We ran r2SCAN on ScZrZn (P4/nmm) and found that its volume per atom is 20.6 A^3/atom.

We ran MS-B86bl on Zn2Cd2SeTe3 (Amm2) and found that its volume per atom is 30.6 A^3/atom.

When Zr6Cr3Ir2Pd (Cmmm) is calculated with r2SCAN+rVV10, the volume per atom is 17.5 A^3/atom.

We ran PBEsol on NbCd3 (Pm-3m) and found that its volume per atom is 18.9 A^3/atom. When it is measured, the volume is 18.72 Å³/atom (diffraction).

We ran LDA on Ba2ZrSnO6 (Fm-3m) and found that its volume per atom is 14.0 A^3/atom.

When Ca2SeH2 (I4/mmm) is calculated with r2SCAN, the volume per atom is 16.8 A^3/atom.

We ran r2SCAN on CaHfIrAl (F-43m) and found that its volume per atom is 17.8 A^3/atom.

We ran PBEsol on Ta3NbAsP3 (Cm) and found that its volume per atom is 15.9 A^3/atom.

When Rh3Cu2In (P4/mmm) is calculated with r2SCAN+D3(BJ), the volume per atom is 13.8 A^3/atom.

We ran TPSSh on Pb2SnSTe2 (P3m1) (+1.6% biaxial strain in the (0001) plane) and found that its volume per atom is 31.4 A^3/atom.

We ran PBEsol on Hf2TaNi (P4/mmm) and found that its volume per atom is 17.5 A^3/atom.

We ran MACE-MPA-0 (machine-learned potential) on Y2NO (R-3m) and found that its volume per atom is 14.4 A^3/atom.

We ran PBEsol+D3 on Ag2GaBO4 (I-4) and found that its volume per atom is 11.1 A^3/atom.

When Ag2HgSnS2Se2 (Fmm2) (-1.2% biaxial strain in the (001) plane) is calculated with rVV10, the volume per atom is 27.4 A^3/atom.

We ran rev-vdW-DF2 on AuGa (P2_1/m) and found that its volume per atom is 18.0 A^3/atom. As measured, AuGa (Pnma) has a volume of 17.14 Å³/atom (diffraction).

We ran HISS on CGe12Si3 (P3m1) and found that its volume per atom is 20.6 A^3/atom.